ZrN (P6₃/mmc), spin-paired calculation
functional: r²SCAN
volume: 12.1 Å³ per atom
experiment: ZrN (Fm-3m): volume 11.99 Å³/atom (diffraction)

UAl₃ (I4/mmm)
functional: r²SCAN
volume: 19.8 Å³ per atom
experiment: UAl3 (Pm-3m): volume 19.23 Å³/atom (diffraction)

MgTe (Pnma)
functional: rev-vdW-DF2
volume: 33.5 Å³ per atom
experiment: MgTe (P63mc): volume 33.00 Å³/atom (diffraction)

Y8W11O46 (P2)
functional: r²SCAN+U
volume: 14.2 Å³ per atom

Cs₂Ca₆Au₂PbSb₃ (P4mm)
functional: r²SCAN+rVV10
volume: 32.8 Å³ per atom

Zr₄Mn₃Fe₃Ni₂ (P-6m2)
functional: r²SCAN
volume: 15.4 Å³ per atom

IrTa₈Si₁₆N₃₂ (Amm2)
functional: r²SCAN
volume: 11.3 Å³ per atom

LiYC₃Te₂ (P2₁/m)
functional: r²SCAN+rVV10
volume: 20.4 Å³ per atom

Pd2Cu (P-3m1)
functional: r²SCAN
volume: 13.9 Å³ per atom

Lu₂ZrO₅ (Cmcm)
functional: r²SCAN
volume: 14.9 Å³ per atom

Pt₃Ga₂Si₄ (P-3m1)
functional: r²SCAN
volume: 16.3 Å³ per atom

Be15PtSe16 (C2/m)
functional: r²SCANh
volume: 20.9 Å³ per atom

Cd2O(O2) (R-3m)
functional: r²SCAN
volume: 13.0 Å³ per atom

Cu2ZnGeSe4 (I-4)
functional: r²SCAN+rVV10
volume: 21.5 Å³ per atom
experiment: Cu2ZnGeSe4 (I-42m): volume 21.73 Å³/atom (diffraction)

RbKPdTeO₅ (C2/m)
functional: r²SCAN
volume: 19.0 Å³ per atom

ThO(CO3) (Pmma)
functional: r²SCAN+rVV10
volume: 17.0 Å³ per atom

In₂Te₂Se (R-3m)
functional: r²SCAN
volume: 30.6 Å³ per atom

TiSi₂As₂SeS (Pnma)
functional: r²SCAN
volume: 23.3 Å³ per atom

ZrSb₂O₇ (C2/c)
functional: r²SCAN
volume: 11.9 Å³ per atom

PdSiSe (Pca2₁)
functional: r²SCAN+rVV10
volume: 17.7 Å³ per atom

GaAl₃O₆ (Cm)
functional: r²SCAN
volume: 9.6 Å³ per atom

Ba₃Pu₂O₇ (Cmc2₁)
functional: r²SCAN+rVV10
volume: 17.7 Å³ per atom

LaY2W2N7 (Cmc21)
functional: r²SCAN
volume: 13.3 Å³ per atom

MgNbO₃ (P-1)
functional: r²SCAN
volume: 11.1 Å³ per atom